Calculated properties

Crystal & Symmetry & Case & Method & Remark & E_form [eV per atom] & lab value \\
\hline
orthorhombic Ga₃Al₃NAs₅ & Pmm2, orthorhombic & - & DFT (PBE) & - & -0.29 & - \\
tetragonal calcium silver cobalt arsenide (CaAgCoAs₂) & I4̄m2, tetragonal & - & DFT (PBE) & - & -0.32 & - \\
PtAs2 & C2/c & - & DFT-LDA & - & -0.34 & PtAs2 (Pa-3): formation enthalpy -176 kJ/mol, or -0.607 eV per atom (give or take 0.051, at 298 K, from decomposition pressures by torsion effusion) \\
hexagonal NaLiSO₄ & P6₃, hexagonal & - & PBEsol+D3 & - & -1.92 & - \\
trigonal mercury zinc telluride (Hg₃Zn₅Te₈) & P3m1, trigonal & - & PET-OMat-S (machine-learned potential) & - & -0.34 & - \\
WSiGe & P3212 & - & r2SCAN+D3(BJ)-ATM & - & -0.02 & - \\
trigonal sodium barium gallium fluoride (NaBaGaF₆) & P312, trigonal & - & PET-MAD-S 1.6 (machine-learned potential) & - & -3.42 & - \\
hexagonal sodium aluminum phosphide (NaAl₂P) & P6₂22, hexagonal & - & PET-OMat-S (machine-learned potential) & doubtful: it relaxed to a cell whose proportions differ from the given one's by over 8% & -0.07 & - \\
orthorhombic titanium tungsten nitride (Ti₂WN₃) & Immm, orthorhombic & - & DFT-LDA & doubtful: it includes the strain energy of another functional's geometry & -1.56 & - \\
Tl2ZnTiS4 & C2/m & - & DFT (PBE) & - & -0.74 & - \\
tetragonal Al₄NP₂Sb & P4̄m2, tetragonal & - & DFT (PBEsol) & doubtful: it includes the strain energy of another functional's geometry & -0.43 & - \\
tetragonal chromium cobalt thallium selenide (CrCo₃Tl₂Se₄) & P4̄m2, tetragonal & - & rev-vdW-DF2 & doubtful & -0.23 & - \\
monoclinic Cu₃BrI₂ & Cm, monoclinic & Cm order & PBE+D3(BJ) & doubtful: it includes the strain energy of another functional's geometry & -0.27 & - \\
orthorhombic strontium hafnium bismuth antimonide (SrHfBi₂Sb₂) & Aem2, orthorhombic & - & WC & doubtful: it includes the strain energy of another functional's geometry & -0.33 & - \\
B2 CoTi & - & - & RPBE & - & -0.38 & formation enthalpy -82.6 kJ/mol (298 K, direct synthesis calorimetry) \\
HgPbSTe & R3m & - & DFT (PBEsol) & - & -0.22 & - \\
triclinic copper nickel rhodium fluoride (CuNiRh₂F₁₂) & P1̄, triclinic & - & DFT (PBE) & - & -1.56 & - \\
cubic lead zirconium tin oxide (Pb₂ZrSnO₆) & Fm3̄m, cubic & - & DFT (PBE) & doubtful: it includes the strain energy of another functional's geometry & -1.80 & - \\
trigonal LiAuB₂C₂ & P3̄m1, trigonal & - & DFT (PBEsol) & - & 0.09 & - \\
molybdenum telluride (MoTe₂) & - & 2D form & PET-MAD-S 1.6 (machine-learned potential) & - & -0.28 & - \\
Nb2TiHfO8 & Pmmm & - & DFT (PBE) & doubtful: it includes the strain energy of another functional's geometry & -3.01 & - \\
trigonal GaTaCGe & P3m1, trigonal & - & DFT (PBE) & - & 0.27 & - \\
monoclinic CuCoOS & Cm, monoclinic & - & DFT (PBEsol) & - & -0.39 & - \\
orthorhombic Sm-Fe-Ga compound SmFe₆Ga₆ & Immm, orthorhombic & - & DFT (PBE) & - & -0.30 & - \\